First-principles data

MgZnGa$_{4}$O$_{8}$ (F-43m, cubic) by PBE0@PBE -> calculated energy band gap 5.4 eV; vs experiment: MgZnGa4O8 (alloy, Fd-3m): band gap 4.75 eV (optical absorption)
HfZrNb$_{2}$O$_{8}$ (Pmm2, orthorhombic), +0.75% isotropic strain within the (001) plane by PBE -> distance from niobium to the furthest atom in its first coordination sphere 2.051 angstrom, strain perpendicular to the (001) plane -0.392 %
α-platinum dioxide (P-3m1, trigonal), +2.4% isotropic strain within the (0001) plane by PBE+D3(BJ) (remark: without LO-TO splitting) -> ω$_{max}$(Γ) 533 1/cm; vs experiment: unstrained PtO2 (α, P-3m1): highest zone-centre phonon 560 cm⁻¹ (Eg, highest of Raman-active modes only, Raman scattering)
W2CrO9 (P4/mmm) by PBE -> average DOS within approximately ±0.4 eV of the Fermi level 0.350 states/eV per atom, maximum site-projected spin moment 0.000 μB